Calculated properties

## Au-Cu compound Au₃Cu₅ (#65), at 9 GPa
GGA-PBEsol results
remark: without LO-TO splitting
highest Γ-point phonon frequency: 241 cm^-1

## strontium platinum phosphide SrPt₃P (#99)
GGA-PBEsol results
resistivity ρ at 300 K: 34 micro-ohm cm

## Ga (#63), at 6 GPa
GGA-PBEsol results
V/N: 17 A^3/atom
measured: Ga (Cmcm) at ambient pressure: volume 18.68 Å³/atom (257 K, diffraction)

## Ge3La2S6 (R3m)
DFT-LDA results
DOS within ~0.4 eV of EF: 0.285 states/eV per atom

## Co-Pt-Ni compound CoPtNi (#44)
r²SCAN results
Poisson's ratio (Voigt–Reuss–Hill average): 0.313
longitudinal acoustic velocity (polycrystalline average): 5.069 km/s
polycrystalline transverse sound velocity: 2.646 km/s
Debye temperature derived from elastic moduli: 380.8 K

## MgZnSi₂Sb₃P (#1), -0.8% uniaxial strain along [001]
GGA-PBEsol results
lowest q = 0 optical phonon frequency ν_opt (minus sign if imaginary): 51.02 cm^-1

## Y-Pd-Ag compound Y₃PdAg₂ (#12)
HSE results
calculated band-gap energy: 0.0 eV

## palladium antimonide PdSb₂ (#225)
optB88-vdW results
V/N: 24 A^3/atom
measured: PdSb2 (Pa-3): volume 22.51 Å³/atom (diffraction)

## Ba-Pt-Cd compound BaPt₂Cd₂ (#139), at 3 GPa
r²SCAN results
lowest q = 0 optical phonon frequency ν_opt (minus sign if imaginary): 69.80 cm^-1

## ZrWS2Te2 (P3m1), at 4 GPa
rVV10 results
V/N: 23 A^3/atom

## W-Mo-Cr compound WMo₂Cr (#123)
DFT-LDA results
V/N: 14 A^3/atom

## mercury tin fluoride HgSnF₆ (#148)
GGA-PBEsol results
remark: without LO-TO splitting
highest Γ-point phonon frequency: 567 cm^-1